{"formula": "rhombohedral Ba₄CaMn₂MoO₁₂", "sg": "R3m, #160", "xc": "r²SCAN+U", "volume [Å³ per atom]": 14.4}
{"formula": "tetragonal CaCdF₄ (calcium cadmium fluoride)", "sg": "I4₁/amd, #141", "xc": "r²SCAN+rVV10", "shear modulus [GPa]": 40, "Young's modulus [GPa]": 106}
{"formula": "orthorhombic Ca₃AlAs₃ (calcium aluminum arsenide)", "sg": "Pnma, #62", "xc": "HSE06 hybrid DFT", "theoretical least direct gap [eV]": 1.32, "theoretical band gap with spin-orbit coupling [eV]": 1.23}
{"formula": "PaRu2Ga", "sg": "P4/mmm", "xc": "r2SCAN meta-GGA", "volume [Å³ per atom]": 16.6}
{"formula": "CuZnGaSe3", "sg": "Cm", "case": "temperature: 300", "xc": "r²SCAN+rVV10", "lattice thermal conductivity along c at 300 K by the Boltzmann equation in r2SCAN [W/(m K)]": 8.54}
{"formula": "Ga2BP3O12", "sg": "P63/m", "xc": "r²SCANh", "remark": "without LO-TO splitting", "highest zone-center phonon [cm⁻¹]": 1430}
{"formula": "tetragonal Ca₃SnSe₄ (calcium tin selenide)", "sg": "P4/mmm, #123", "xc": "AMSET without the carriers' screening of phonons (r²SCAN's bands fitted to HSE06's, with spin-orbit coupling)", "mobility of electrons at 600 K by AMSET [cm²/(V s)]": 45, "peak power factor with electrons at 600 K by AMSET [μW/(cm K²)]": 6.2, "Seebeck coefficient with 10¹⁹ electrons per cm³ at 600 K by AMSET [μV/K]": -265, "peak figure of merit with electrons at 600 K for an assumed lattice": 0.31, "mobility of electrons at 600 K by AMSET along the second-best axis [cm²/(V s)]": 67, "rate at which polar phonons scatter electrons in the pure crystal at 600 K [per ps]": 234.0}
{"formula": "Sr3InIrO6", "sg": "R-3c", "xc": "r2SCAN meta-GGA", "theoretical band gap [eV]": 1.65}
{"formula": "orthorhombic Fe₂SiO₄", "sg": "Pnma, #62", "xc": "r²SCAN+U", "magnetisation [T]": 0.00, "lead of parallel spins over the best other order [meV per magnetic atom]": -15}
{"formula": "CsCl-type RuSi", "sg": "Pm-3m", "xc": "r2SCAN meta-GGA", "density [g/cm³]": 8.67, "energy above competing phases [meV/atom]": 10, "cohesive energy [eV/atom]": 6.13, "states at Fermi level [per eV per atom]": 0.12, "observed": "density = 8.5 g/cm³ (β, B2)"}
{"formula": "YAlO₃ perovskite", "xc": "r2SCAN meta-GGA", "lattice thermal conductivity in its best direction at 300 K by the Boltzmann equation in r2SCAN [W/(m K)]": 12.37}
{"formula": "Sr4Se3S", "sg": "R-3m", "xc": "r²SCAN+rVV10", "magnetic moment [μB per atom]": 0.00}
{"formula": "tetragonal Ba-La-Pt compound Ba₂LaPt", "sg": "P4/nmm, #129", "xc": "r²SCAN+rVV10", "formation energy [eV per atom]": -0.60}
{"formula": "LiNbO3-type PbZnO₃", "xc": "r2SCAN meta-GGA", "magnetic moment [μB per atom]": 0.00}
{"formula": "LiHg3", "sg": "P63/mmc", "case": "(10-10) surface", "xc": "r2SCAN meta-GGA", "work function [eV]": 3.82}
{"formula": "Be2Si2As3P", "sg": "C2", "xc": "HSE06 with spin-orbit coupling", "theoretical band gap [eV]": 1.51}
{"formula": "monoclinic CaLaMgTaO₆", "sg": "P2₁, #4", "case": "temperature: 300", "xc": "r2SCAN meta-GGA", "lattice thermal conductivity along c at 300 K by the Boltzmann equation in r2SCAN [W/(m K)]": 3.46}
{"formula": "hexagonal Co₃Si (cobalt silicide)", "sg": "P6₃/mmc, #194", "xc": "r2SCAN meta-GGA", "volume [Å³ per atom]": 10.6}
{"formula": "Ag2HgGeTe4", "sg": "I-4", "xc": "Boltzmann equation in r²SCAN+rVV10", "share of the lattice thermal conductivity that is tunnelling between modes in r2SCAN with dispersion forces at 300 K [%]": 24.34, "ratio of the best direction's lattice thermal conductivity to the worst's at 300 K by the Boltzmann equation in r2SCAN": 1.43, "lattice thermal conductivity in its worst direction at 300 K by the Boltzmann equation in r2SCAN [W/(m K)]": 0.32, "mean width of the phonons, as a share of their frequency, in r2SCAN with dispersion forces at 300 K [%]": 7.3, "mean lattice thermal conductivity at 300 K by the Boltzmann equation in r2SCAN [W/(m K)]": 0.41}
{"formula": "Na2InAlTe4", "sg": "I-4", "case": "(110) surface", "xc": "r2SCAN meta-GGA", "surface energy [J/m²]": 0.33}
{"formula": "monoclinic ZrVO₄ (zirconium vanadium oxide)", "sg": "P2/c, #13", "xc": "Boltzmann equation in the hybrid HSE06", "share of the lattice thermal conductivity that is tunnelling between modes at 300 K by the Boltzmann equation in HSE06 [%]": 6.33, "mean width of the phonons, as a share of their frequency, at 300 K by the Boltzmann equation in HSE06 [%]": 1.90}
{"formula": "tetragonal Mg₂CdZn₂S₅ (magnesium cadmium zinc sulfide)", "sg": "I4̄m2, #119", "xc": "r²SCAN's bands fitted to HSE06's (with spin-orbit coupling)", "band gap of the bands used, in HSE06 with spin-orbit coupling [eV]": 3.40}
{"formula": "orthorhombic Sr(N₃)₂", "sg": "Fddd, #70", "xc": "r²SCANh, of the electrons alone, at long wavelengths", "birefringence": 0.350, "refractive index": 1.668}
{"formula": "tetragonal Mg-Ni-In compound Mg₄NiIn", "sg": "P4/mmm, #123", "xc": "r2SCAN meta-GGA", "formation energy [eV per atom]": -0.06}
{"formula": "rhombohedral Y₈CN₃ (0001)", "sg": "R3̄m, #166", "xc": "r²SCAN+rVV10", "work function [eV]": 4.05}
{"formula": "monoclinic La-Dy-Pt compound La₂Dy₃Pt₄", "sg": "P2₁/c, #14", "xc": "r2SCAN meta-GGA", "phonon-limited resistivity at 300 K along the best direction [μΩ cm]": 119.62}
{"formula": "rhombohedral ScInSe₂ (scandium indium selenide)", "sg": "R3̄m, #166", "xc": "a photodiode's simulation (drift-diffusion, with HSE06's gap and carriers and r²SCAN+rVV10's spectrum)", "remark": "for evenly absorbed light, since the calculation absorbs none", "photodiode bandwidth [GHz]": 1.63, "saturation current density [A/cm²]": 591.6}
{"formula": "Sr4BiO7", "sg": "P21", "xc": "HSE06 hybrid DFT", "theoretical least direct gap [eV]": 2.40}
{"formula": "Na2O", "sg": "Fm-3m", "xc": "r2SCAN meta-GGA", "volume [Å³ per atom]": 13.8, "observed": "volume = 14.25 Å³/atom (diffraction)"}
{"formula": "cubic KBaGdWO₆ (2 1 0)", "sg": "F4̄3m, #216", "xc": "r2SCAN meta-GGA", "surface energy [J/m²]": 1.17}
{"formula": "orthorhombic CdBeSe₂ (cadmium beryllium selenide)", "sg": "Pna2₁, #33", "xc": "HSE06 hybrid DFT", "theoretical band gap [eV]": 2.86}
{"formula": "AlHf4N3", "sg": "P63/mmc", "case": "(10-10) surface", "xc": "DFT (PBEsol)", "surface energy [J/m²]": 1.99}